Calculated properties

formula; space group; functional; cell volume per atom [Å^3/atom]; lab value
Os2GaGe2; P-4c2; r2SCAN; 15.6; -
Sr2BiScO6; P21/c; r2SCAN; 13.8; -
zircon-type ZrSiO4; -; PBEsol; 10.9; volume 10.90 Å³/atom (diffraction)
HfNbWO10As; P2; r2SCAN+rVV10; 13.2; -